tetragonal ordered Mg0.5Zn0.5Ag (P4/mmm, tetragonal) | DFT (LDA) | volume: 15.6 Å³/atom [experiment: Mg0.5Zn0.5Ag (Fm-3m): volume = 16.78 Å³/atom (diffraction)]
trigonal thallous nitrite (P3_121, trigonal), +1.2% biaxial strain in the (0001) plane | DFT-r2SCAN (remark: doubtful) | hole mass (harmonic mean over directions): 1.666 m_e
tetragonal LaMnGe (P4/nmm, tetragonal), +1% uniaxial strain along [001] | DFT-PBEsol | magnetic moment: 0.62 μB/atom
monoclinic Ag2AlGaS2Te2 (C2, monoclinic) | DFT-r2SCAN | volume: 25.6 Å³/atom
monoclinic Ba3HfZr2As6 (C2/m, monoclinic) | DFT-PBEsol | volume: 25.7 Å³/atom
YCoAlGa (Cmc21) | PBEsol+DMFT | largest lasting moment of a d shell in the paramagnet: 0.163 μB | largest instantaneous moment of a d shell: 1.382 μB | mass enhancement of the quasiparticles: 1.164
rhombohedral CS14 (R-3m, rhombohedral) | DFT (LDA) | electron effective mass: 0.68 m_e
ZrSnS4 (C2/m), on the lattice of ZrTiS4 | HSE06+D3(BJ) | calculated band gap: 0.82 eV
orthorhombic sulfurous anhydride (Aea2, orthorhombic), +1.6% uniaxial strain along [100] | DFT (LDA) | calculated band gap: 2.83 eV
orthorhombic LiAlZr2O6 (Pmm2, orthorhombic) | vdW-DF-cx (remark: doubtful: it includes the strain energy of another functional's geometry) | formation energy: -2.97 eV/atom
orthorhombic iodotrifluoromethane (Cmc2_1, orthorhombic), +0.75% biaxial strain in the (010) plane | HSE06+D3 | volume: 21.8 Å³/atom
trigonal tin ditelluride (P-3m1, trigonal) | MACE-MPA-0 (machine-learned potential) (remark: doubtful: it includes the strain energy of another functional's geometry) | formation energy: -0.15 eV/atom
cubic strontium cobalt tungstate (Fm-3m, cubic) | DFT-HSE06 | largest spin moment on one atom: 2.720 μB [experiment: Sr2CoWO6 (P21/c): ordered moment = 2.35 μB (powder, for Co, 4 K, neutron diffraction)]
tetragonal NiIn4 (I4_1/amd, tetragonal), on the lattice of AuIn4 | DFT-PBEsol | mean distance to the nearest neighbour: 2.699 Å | mean distance from the Ni site to its 8 nearest neighbours: 2.699 Å
monoclinic KHf2PbO6 (C2/c, monoclinic) | MACE-MPA-0 (machine-learned potential) | lowest optical phonon at the zone centre (negative if imaginary): -166.0 cm⁻¹
InAlPSb (P-4m2) | DFT (LDA) (remark: doubtful: the gap is so narrow that the bands may be crossed or inverted) | calculated smallest direct gap: 0.062 eV